Calculated properties

Mg₃Te₂Se (Cmc2₁, #36) / an independent-particle absorption spectrum (r2SCAN, shifted to HSE06's gap) / theoretical offset of the absorption edge above E_g: 0.06 eV / optical birefringence at 589 nm: 0.026 / real part of the complex refractive index at 589 nm: 2.35
Y₅Co₁₉P₁₂ (P6̄2m, #189) / DFT (r2SCAN) / B_0: 196 GPa
defect chalcopyrite ZnGa₂S₄ (I4̄, #82) / r2SCAN with independent particles and HSE06's gap / Abbe number V_d: 19.4 / variation of the optical absorption onset with polarisation: 0.03 eV / high-frequency dielectric constant ε_∞ in the independent-particle approximation: 5.56 / theoretical maximum solar cell efficiency for a film 500 nm thick: 0.5 % / α(589 nm): 0.00 per μm
Pd₄InGe (Pmc2₁, #26), start: r²SCAN / G0W0@r2SCAN / τ_e at 2 eV (G₀W₀): 12.3 fs / electron IMFP at 2 eV (G0W0): 8.1 nm / G0W0 quasiparticle lifetime of holes 2 eV below the Fermi level: 10.8 fs / hole λ_inel (2 eV, G₀W₀): 1.3 nm / electron IMFP at 5 eV (G0W0): 1.66 nm
Mg₂HgZn₂Se₅ (I4̄m2, #119) / DFT (r2SCAN) / formation enthalpy: -0.96 eV atom⁻¹
(130) Y₂CuSn₆ surface (Cmmm, #65) / DFT (r2SCAN) / surface formation energy: 0.80 J m-2
SrRhGe₂ (Cmcm, #63) / DFT (r2SCAN) / shear elastic modulus: 30 GPa / modulus of elasticity in tension: 81 GPa
Sc₆Al₂O (Fm3̄m, #225) / DFT (r2SCAN) (remark: the magnetic order is undecided) / magnetic moment: 0.00 μB/atom
GdI₂Br (C2/m, #12) / hybrid DFT (HSE06) / theoretical E_g: 3.99 eV
Al₂CTe (I4̄2d, #122) / HSE06+D3 / theoretical E_g: 1.32 eV
Ca₃Al₂O₆ (I4/mmm, #139) / r2SCAN+rVV10 / volume per atom: 11.4 A^3/atom; vs observed: Ca3Al2O6 (Pm-3m): volume 13.43 Å³/atom (diffraction)
SrNdSi₄ (I4̄m2, #119) / DFT (r2SCAN) / shear elastic modulus: 47 GPa / modulus of elasticity in tension: 115 GPa
Ca₂Rh₃Si (R3̄m, #166) / DFT (r2SCAN) / B_0: 129 GPa
SrAl(BO₃)F₂ (P6̄2c, #190), temperature: 300, mass of: Sr, mass: 137.3 / Boltzmann equation in r2SCAN, with Sr's mass set to 137.3 / coherence fraction κ_C/(κ_P + κ_C) at 300 K from r2SCAN BTE calculations with one element's mass modified: 17.42 % / 4-phonon to total scattering rate ratio τ_4ph⁻¹/τ_tot⁻¹ for heat-carrying modes with one element's mass rescaled (phonon BTE, r2SCAN, 300 K): 16.5 % / Λ_50 at 300 K (phonon BTE, r2SCAN, mass of one element changed): 2.6 nm / r2SCAN phonon thermal conductivity in the a direction at 300 K from Boltzmann transport theory with one element's mass artificially altered: 1.90 W/m-K / κ_L along b at 300 K (r2SCAN, phonon BTE, modified mass for one element): 1.90 W/m-K / phonon thermal conductivity in the c direction at 300 K from the BTE with r2SCAN force constants and one element assigned a different mass: 1.43 W/m-K
CuMn2(PO4)2 (P-1) / Boltzmann equation in the hybrid HSE06 / fraction of the lattice thermal conductivity due to wave-like tunneling at 300 K with the HSE06 hybrid functional: 3.90 % / average frequency-normalised phonon broadening at 300 K at the HSE06 level: 1.8 %
Zn₃SeS₂ (Cc, #9) / Boltzmann equation in r2SCAN / max-to-min anisotropy ratio of the phonon thermal conductivity at 300 K from r²SCAN BTE calculations: 1.16 / 300 K lattice thermal conductivity (LTC) in the lowest-κ direction from r2SCAN Boltzmann transport calculations: 16.58 W/m-K / average relative linewidth ⟨Γ/ω⟩ at 300 K from the r2SCAN phonon Boltzmann equation: 1.48 % / average κ_L (r2SCAN, 300 K): 17.89 W/m-K
Ga2Al4O9 (P-3c1) / r2SCANh / theoretical E_g: 6.61 eV
ZrVO₄ (P2/c, #13) / r2SCAN+U / D_calc: 5.48 g/cm3 / E_compound − E_competing phases: 5 meV/atom
AgAl₃As₂Te₂ (P4̄m2, #115) / DFT (r2SCAN) / electronic contribution to the dielectric constant from r2SCAN: 8.01
YNiGe₃ (Cmmm, #65) / DFT (r2SCAN) / D_calc: 6.78 g/cm3 / E_compound − E_competing phases: -11 meV/atom / E_coh: 4.68 eV atom⁻¹ / DOS at E_F: 0.25 per eV per atom
AgMnVO4 (Pnma) / Boltzmann equation in r2SCAN+U / mean relative phonon linewidth at 300 K (BTE, r2SCAN+U): 12.44 %
SiS₂ (P2₁/c, #14) / r2SCAN+rVV10 / ε(0): 5.7
YNi4Ge2 (P42/mnm) / DFT (r2SCAN) / frequency of the highest optical mode at q = 0 neglecting LO–TO splitting: 277 cm-1 / frequency of the lowest-lying optical mode: 83 cm-1 / frequency of Y vibrating in phase with its periodic images: 156.3 cm-1
ordered GaSb₀.₂₅P₀.₇₅ (P4̄3m, #215) / hybrid DFT (HSE06) / magnetic moment: 0.00 μB/atom